HSE06+D3(BJ) run on 1T-SnSe2 (space group P-3m1) finished: onset of the high-absorption region (α ≥ 10/μm) = 2.100 eV, reflectance at 589 nm = 33.93 %, n at 589 nm = 3.725, absorption index k at 589 nm = 0.476, n at 193 nm = 2.210, absorption index k at 193 nm = 2.822 [experiment: refractive index 3.26 (in the basal plane)]
HSE06 hybrid DFT run on Ag2In (space group No. 8) finished: volume per atom = 19 Å3/atom
r2SCAN+rVV10 run on L12 TiPd3 (space group No. 221), +0.75% biaxial strain in the (111) plane finished: volume per atom = 15 Å3/atom [experiment: unstrained TiPd3 (Pm-3m): volume 13.94 Å³/atom (diffraction)]
DFT-LDA run on SrHfF6 (space group R-3m) finished: theoretical direct gap E_g,dir = 6.639 eV
DFT (PBEsol) run on Sr2Ag (space group No. 140) finished: average DOS within approximately ±0.2 eV of the Fermi level = 0.848 states/eV per atom, free-carrier plasma energy averaged over all directions = 3.387 eV, ω_p (basal plane) = 3.425 eV, ω_p ∥ c = 3.308 eV, directionally averaged resistivity–mean free path product = 19.93 10⁻¹⁶ Ω m², resistivity–mean free path product in the basal plane = 19.95 10⁻¹⁶ Ω m²
r2SCAN meta-GGA run on YV2Al4 (space group No. 139), on the lattice of YNb2Al4 finished: theoretical band gap = 0.0 eV
HSE06 hybrid DFT run on chalcopyrite zinc tin phosphide, +0.8% uniaxial strain along [001] finished: lowest ω_opt(Γ) (< 0 if imaginary) = 86.74 cm⁻¹
r2SCAN meta-GGA run on IrSnTe (space group No. 14), -4.5% biaxial strain in the (001) plane finished: maximum first-shell Te–neighbour separation r_max = 2.845 Å, strain component in the direction normal to (001) = 3.132 %
HISS run on CdZn3W4O16 (space group No. 3) finished: theoretical band gap = 5.1 eV
r2SCAN meta-GGA run on SrZnPt2Sn (space group No. 119) finished: formation enthalpy = -0.8 eV per atom
HISS run on Li3TaSe2Te2 (space group Cmm2) finished: polycrystalline shear wave velocity = 1.188 km/s, Debye temperature from elastic constants = 121.4 K
DFT (PBEsol) run on Ti5MoAl2C4 (space group P3m1) finished: resistivity ρ at 300 K = 38 micro-ohm cm
DFT (PBEsol) run on TaMo2Ga (space group No. 123) finished: Debye temperature from elastic constants = 374.3 K
TASK run on SrGaH5 (space group No. 216) finished: theoretical direct gap E_g,dir = 4.150 eV
HSE06 hybrid DFT run on Ir2CuPt (space group No. 225) finished: formation enthalpy = 0.4 eV per atom
r2SCAN meta-GGA run on ScInAl2N4 (space group P-4m2), at 7.5 GPa (remark: without LO-TO splitting) finished: top zone-centre optical mode = 790 cm⁻¹